Simulation summary

- BaHfN2 [R3m], (11-20) surface, 3.6 Å film: HSE06 ionization potential 3.67 eV
- (11-20) hexagonal zinc telluride surface [P6$_{3}$mc], 4.3 Å film: HSE06@PBE ionization potential 6.11 eV [experiment: ZnTe (F-43m): ionisation energy 5.79 eV]
- InGaS3 [R3c], (11-20) surface, 12.7 Å film: PBEsol (remark: doubtful: the cells may differ in a second way, such as a distortion that only some of them made, so their differences needn't come from the stated change) ionization potential 6.60 eV
- tetragonal silver iodide, two-dimensional crystal, 1 layer: PBE+D4 ionization potential 5.61 eV
- (1 1 0) cubic CsKS surface [F-43m], 13.7 Å film: RPBE ionization potential 2.54 eV
- monoclinic Ta$_{2}$S$_{5}$ [C2/m], two-dimensional crystal, 2 layers: PBE+D3(BJ) ionization potential 5.89 eV
- (0 1 0) monoclinic Si$_{2}$CGe surface [Cm], 6.9 Å film: LDA ionization potential 5.06 eV
- (0 1 0) orthorhombic tantalum pentoxide surface [Cmmm], 13.1 Å film: AM05 ionization potential 5.31 eV
- (1 1 0) gallium phosphide surface, 11.7 Å film: HSE06 ionization potential 5.77 eV [experiment: ionisation energy 6.01 eV ((110) face)]
- Mg$_{5}$ZnO$_{6}$, slab cut parallel to the (100) plane, about 13 Å thick, with Sn for the outermost Mg: PBEsol ionization potential 5.03 eV
- (11-20) rhombohedral SnSiGe$_{2}$ surface [R3m], 4.2 Å film, hydrogen-capped: rev-vdW-DF2 ionization potential 5.14 eV
- BaSrTiO4 [I4mm], (100) surface, 9.8 Å film: r²SCAN ionization potential 3.89 eV
- monoclinic SnGeBi$_{4}$Te$_{8}$ [C2/m], two-dimensional crystal, 1 layer: rev-vdW-DF2 ionization potential 5.16 eV
- strontium fluoride, slab cut parallel to the (111) plane, about 10 Å thick, with H for the outermost F: HSE06 ionization potential 6.44 eV
- In5GaSe3Te2S, sheet: revPBE (remark: doubtful) ionization potential 5.56 eV
- rhombohedral InGaSe$_{2}$ [R3m], two-dimensional crystal, 4 layers: PBEsol+D3(BJ) (remark: doubtful) ionization potential 5.61 eV
- InAlPAs [R3m], (11-20) surface, 12.4 Å film: PBEsol ionization potential 5.14 eV
- (0 1 0) monoclinic In$_{2}$AlP$_{3}$ surface [Cc], 7.0 Å film: LDA ionization potential 5.54 eV
- (11-20) trigonal B$_{2}$NP surface [P3m1], 7.2 Å film: PBEsol ionization potential 4.92 eV
- (10-10) rhombohedral PbCdS$_{2}$ surface [R-3m], 3.5 Å film: PBE0@PBE ionization potential 5.11 eV
- rhombohedral GeSb$_{2}$Se$_{4}$ [R3m], two-dimensional crystal, 1 layer: HSE06 (remark: doubtful) ionization potential 5.94 eV
- (1 0 0) monoclinic PbSnS$_{2}$ surface [C2/m], 8.2 Å film: HSE06 ionization potential 4.82 eV
- (11-20) trigonal YAlInN$_{3}$ surface [P3m1], 4.8 Å film: PBE ionization potential 3.53 eV
- Ga3Al3As2PSb3 [P31m], (10-10) surface, 12.5 Å film: PBE ionization potential 4.71 eV
- SnPbSTe [Cm], (010) surface, 6.6 Å film: PBE ionization potential 4.46 eV
- Sr4CuCoN4 [C2/m], (100) surface, 18.6 Å film: PBEsol ionization potential 2.01 eV
- β-hafnium nitride iodide, two-dimensional crystal, 3 layers: LDA ionization potential 5.20 eV
- (0 1 0) orthorhombic HfSnO$_{4}$ surface [Pnc2], 7.3 Å film: vdW-DF-C09 ionization potential 7.61 eV
- (1 0 0) orthorhombic Sr$_{4}$MgZnN$_{4}$ surface [Cmmm], 10.8 Å film: PBEsol ionization potential 3.12 eV
- (1 0 0) bronze-phase titanium dioxide surface, 11.6 Å film: LAK (remark: doubtful: the cell's symmetry or starting geometry may have kept it from a lower structure) ionization potential 6.40 eV [experiment: TiO2 (anatase, I41/amd): ionisation energy 7.3 eV (valence band maximum relative to vacuum)]
- (1 0 0) orthorhombic In$_{2}$GaAs$_{3}$ surface [Imm2], 4.2 Å film: PBEsol ionization potential 5.14 eV
- Mg$_{2}$SnBr$_{6}$, two-dimensional crystal: PBE0@PBE ionization potential 7.31 eV